Simulation summary

According to PBEsol+SOC, As₂Gd₆PSb₃ (No. 12) has a net magnetic moment of 3.46 μB per atom.

According to hybrid DFT (HSE06), AlGa3P4 (P3m1) has a formation energy of -0.56 eV per atom.

According to DFT (PBEsol), PbSi3Ge4 (R3m) (-0.75% biaxial strain in the (0001) plane) has a density of states within about 0.2 eV of the Fermi level of 0.167 states/eV per atom, an energy relative to the unstrained cell of 1.250 meV/atom and a mean in-plane stress, positive in tension of -1.090 GPa.

At the MACE-MPA-0 (machine-learned potential) level, NiSiZr₂ (No. 11) shows a shear modulus (Hill average) of 46.11 GPa, a Young's modulus (Hill average) of 123.2 GPa, a Poisson's ratio (Hill average) of 0.336, a longitudinal speed of sound in a polycrystal of 5.402 km/s, a transverse speed of sound in a polycrystal of 2.688 km/s and an elastic Debye temperature of 345.8 K.

According to hybrid DFT (HSE06), CoCr₂ (No. 227) (-1% biaxial strain in the (111) plane) has a calculated band gap of 0.00 eV.

According to PET-MAD-S 1.6 (machine-learned potential), CsAuF6 (R-3m) (remark: without LO-TO splitting) has a highest zone-center phonon frequency of 615 cm⁻¹. In the lab, CsAuF6 (R-3) shows a highest zone-centre phonon of 640 cm⁻¹ (powder, infrared absorption).

At the r²SCAN+D3(BJ) level, 1T-niobium(IV) selenide shows a volume of 21.9 Å³ per atom. When NbSe2 (P-6m2) is measured, the volume is 21.56 Å³/atom (diffraction).

At the hybrid DFT (HSE06) level, In₃Li (No. 139) shows a density of states within about 0.2 eV of the Fermi level of 0.344 states/eV per atom and a mean Fermi velocity of 12.15 10⁵ m/s.

At the hybrid DFT (HSE06) level, Ta2Nb3VN6 (P-6m2) (remark: doubtful: it includes the strain energy of another functional's geometry) shows a formation energy of -1.20 eV per atom.

At the DFT (PBEsol) level, Ag₅Hf (No. 123) (+2% biaxial strain in the (001) plane) shows a density of states within about 0.2 eV of the Fermi level of 0.554 states/eV per atom and a mean in-plane stress, positive in tension of 1.320 GPa.

At the DFT (r2SCAN) level, Al₃AsGa₃N₅ (No. 156) shows a density of 4.824 g/cm³, a mean distance to the nearest neighbour of 1.954 Å, a lattice constant a of 3.258 Å, a lattice constant c of 16.29 Å and a mean distance from the N site to its 4 nearest neighbours of 1.958 Å.

According to DFT (PBEsol), C₄Cs₂KPt₂Rb (No. 8) (-3% biaxial strain in the (010) plane) has an energy relative to the unstrained cell of 28.23 meV/atom and a mean in-plane stress, positive in tension of -5.932 GPa.

At the DFT (PBEsol) level, YAgSe2 (P3m1) shows a lowest optical phonon at the zone centre (negative if imaginary) of 63.69 cm⁻¹, a mean electronic relative permittivity of 8.642 and a long-wavelength refractive index (mean over directions) of 2.940.

According to BEEF-vdW, Ni₆SnTa (No. 123) has a density of states within about 0.2 eV of the Fermi level of 0.626 states/eV per atom.

At the PET-MAD-S 1.6 (machine-learned potential) level, Ge₂Hf₂NbTa (No. 115) shows an elastic constant C11 of 156.3 GPa, an elastic constant C12 of 198.3 GPa, an elastic constant C13 of 67.59 GPa, an elastic constant C33 of 319.7 GPa and an elastic constant C44 of 68.03 GPa.

According to DFT (PBEsol), Ca3Sn2PbS6 (C2/m) has a shear modulus (Hill average) of 33.47 GPa, a Young's modulus (Hill average) of 84.89 GPa, a Poisson's ratio (Hill average) of 0.268, a longitudinal speed of sound in a polycrystal of 4.866 km/s, a transverse speed of sound in a polycrystal of 2.739 km/s and an elastic Debye temperature of 316.8 K.

At the DFT (r2SCAN) level, Mn₄RuTa (No. 216) shows a density of states within about 0.2 eV of the Fermi level of 0.875 states/eV per atom.

At the HISS+SOC level, AgCuFr₂Te₄Ti (No. 21) (remark: without LO-TO splitting) shows a highest zone-center phonon frequency of 291 cm⁻¹.

At the DFT-LDA level, ZrZn2Si (P4/mmm) shows a density of states within about 0.2 eV of the Fermi level of 0.287 states/eV per atom and a mean Fermi velocity of 7.610 10⁵ m/s.

According to DFT (PBEsol), MoTa₂W₂ (No. 107) has a bulk modulus of 269 GPa.

According to DFT (PBEsol), C₆Ta₅Ti (No. 164) has an elastic constant C33 of 564.2 GPa, an elastic constant C44 of 256.6 GPa, a Poisson's ratio (Hill average) of 0.227, a longitudinal speed of sound in a polycrystal of 6.875 km/s, a transverse speed of sound in a polycrystal of 4.084 km/s and an elastic Debye temperature of 609.5 K.

At the HISS level, Al₅Cu₂Ru₃ (No. 123) shows a density of states within about 0.2 eV of the Fermi level of 0.229 states/eV per atom.

At the BEEF-vdW level, Nb2IrPt5 (I4/mmm) shows a density of states within about 0.2 eV of the Fermi level of 1.027 states/eV per atom.

According to DFT (r2SCAN), Ag₃La₄Pd₂Zn₃ (No. 42) (remark: without LO-TO splitting) has a highest zone-center phonon frequency of 179 cm⁻¹.